Computed values

BaAl$_{2}$ (Imma, orthorhombic) by DFT-PBE → net magnetic moment 0.00 μB per atom
ScCu$_{4}$B (R3m, rhombohedral) by DFT-r2SCAN → formation energy -0.07 eV per atom
GeI (P-3m1, trigonal) by r2SCAN+rVV10 → density 4.93 g/cm³, energy above competing phases 68 meV/atom, cohesive energy 2.92 eV/atom, states at Fermi level 0.04 per eV per atom
KCuThS$_{3}$ (Cmcm, orthorhombic) by DFT-HSE06 → theoretical least direct gap 3.02 eV [experimental value: band gap 2.95 eV (optical measurement)]
ZnCo4O5 (I-4) by a study of an altermagnet's splitting in HSE06 (with r2SCAN+U's k-mesh correction) (remark: from a coarse k-mesh) → mean altermagnetic splitting in HSE06 0.022 eV
Rb$_{7}$V$_{2}$Cl$_{4}$F$_{7}$ (I4/mmm, tetragonal) by r2SCAN+U → volume 23.4 Å³ per atom
CsPbAs (R3m, rhombohedral) by r2SCAN+rVV10 → formation energy -0.48 eV per atom
LaC$_{4}$ (C2/m, monoclinic) by DFT-r2SCAN → density 4.87 g/cm³, energy above competing phases -25 meV/atom, cohesive energy 7.10 eV/atom, states at Fermi level 0.27 per eV per atom
Zr$_{2}$Pt$_{2}$InSb (I-42d, tetragonal) by DFT-PBE → net magnetic moment 0.00 μB per atom
elpasolite K$_{2}$LiScF$_{6}$ by DFT-HSE06 → theoretical least direct gap 9.50 eV, density 2.95 g/cm³, energy above competing phases -3 meV/atom
WPt (P4/mmm) by DFT-r2SCAN → volume 15.3 Å³ per atom
MoFe$_{3}$ (P6$_{3}$/mmc, hexagonal) by DFT-PBEsol → largest atomic moment 0.41 μB, magnetisation 0.28 T, size of the spin polarisation at Fermi level 29 %, lead of parallel spins over the best other order 5 meV per magnetic atom
Ni$_{2}$GeCl$_{6}$ (Pnnm, orthorhombic) by r2SCAN+U+rVV10 → net magnetic moment 0.00 μB per atom
ZrCo$_{3}$B$_{2}$ (P6/mmm, hexagonal) by DFT-PBE → shear modulus 135 GPa, Young's modulus 343 GPa
Tl$_{2}$HfCl$_{6}$ (Fm-3m, cubic) by r2SCAN+rVV10 → shear modulus 11 GPa, Young's modulus 28 GPa
Th$_{3}$N$_{4}$ (R-3m, rhombohedral) by r2SCAN+rVV10 → bulk modulus 159 GPa
BaCu2As2 (I4/mmm) by DFT-r2SCAN → logarithmic mean energy of the phonons that couple in r2SCAN 6.3 meV, London penetration depth without defects in r2SCAN 66 nm, coherence length without defects in r2SCAN 64 nm, spread of the superconducting gap over the Fermi surface in r2SCAN 85 %, product of λ and the phonons' mean square energy in r2SCAN 115 meV²
SrAc$_{2}$O$_{4}$ (R-3m, rhombohedral) by DFT-r2SCAN → density 7.85 g/cm³, energy above competing phases 52 meV/atom, cohesive energy 6.26 eV/atom
Na$_{4}$NiO$_{4}$ (P-1, triclinic) by DFT-r2SCAN → net magnetic moment 0.44 μB per atom
CsSbCl6 (R-3m) by DFT-r2SCAN → formation energy -1.29 eV per atom
π-phase Mg$_{3}$FeAl$_{9}$Si$_{5}$ by DFT-r2SCAN → net magnetic moment 0.00 μB per atom
Cu$_{4}$NbS$_{4}$Cl (Ima2, orthorhombic) by r2SCAN+rVV10 → net magnetic moment 0.00 μB per atom
Sr2CoO4 (P21) by r2SCAN+U → largest atomic moment 2.93 μB, magnetisation 0.00 T, lead of parallel spins over the best other order -13 meV per magnetic atom
Li2TiF6 (P-31m) by DFT-r2SCAN → volume 10.1 Å³ per atom [experimental value: Li2TiF6 (P42/mnm): volume 10.64 Å³/atom (diffraction)]
LiGaGe (P63mc) by DFT-r2SCAN → volume 17.1 Å³ per atom [experimental value: volume 17.07 Å³/atom (diffraction)]
Co$_{2}$VGe (Fm-3m, cubic) by DFT-r2SCAN → shear modulus 90.4 GPa, Young's modulus 239 GPa
Sr$_{2}$MnGe$_{2}$O$_{6}$N (P-42$_{1}$m, tetragonal) by DFT-r2SCAN → density 4.44 g/cm³, energy above competing phases 64 meV/atom, cohesive energy 5.17 eV/atom
TlMgCl3 (Cmcm) by DFT-HSE06 → theoretical band gap 4.38 eV
LiMn$_{2}$HF$_{4}$ (I4$_{1}$/amd, tetragonal) by r2SCAN+U → theoretical least direct gap 3.90 eV
CdIn$_{2}$Te$_{2}$Se$_{2}$ (C2, monoclinic) by DFT-r2SCAN → theoretical band gap 1.18 eV
ScAlN$_{2}$ (R-3m, rhombohedral) by r2SCANh → formation energy -1.75 eV per atom
GdY$_{2}$As$_{2}$ (Immm, orthorhombic) by DFT-r2SCAN → density 5.70 g/cm³, cohesive energy 4.95 eV/atom, states at Fermi level 0.523 per eV per atom